Experimentally, YOF (R-3m) has a band gap of 7.2 eV (powder). Calculations on rhombohedral YOF in R-3m with hybrid DFT (HSE06) yield a calculated bandgap energy of 6.64 eV.

With r2SCAN+rVV10, we obtain for the CaThAsI3 (101) surface in #11 a surface energy of 0.24 J/m².

Calculations on ThNF in Pnma with DFT (r2SCAN) yield a ρ of 9.79 g/cm^3, an E_hull (compound itself excluded from the hull) of 120 meV per atom and a cohesive energy of 6.89 eV per atom.

With DFT (r2SCAN), we obtain for YThNi4 in #129 a calculated bandgap energy of 0.00 eV.

Calculations on Ni3Sn-type ZrNi3 with DFT (r2SCAN) yield a ΔEf of -0.44 eV per atom.

With DFT (r2SCAN), we obtain for ThTc2Si2 in #139 a net spin moment of 0.00 Bohr magnetons per atom.

With VASP (mBJ), we obtain for InP (thickness 1 µm, doping 3e16 cm⁻³) a BV of 46.0 V, a log10 tunnel current at BV of -13.3 A/cm², an electron-initiated impact ionisation threshold of 3.29 eV, a drift velocity of electrons at breakdown of 0.533 10⁷ cm/s and a field at which the hole ionization coefficient β equals 10⁴ cm⁻¹ of 0.437 MV/cm.

With DFT (PBE), we obtain for the CaAu (111) surface in #221 a surface energy of 0.66 J/m².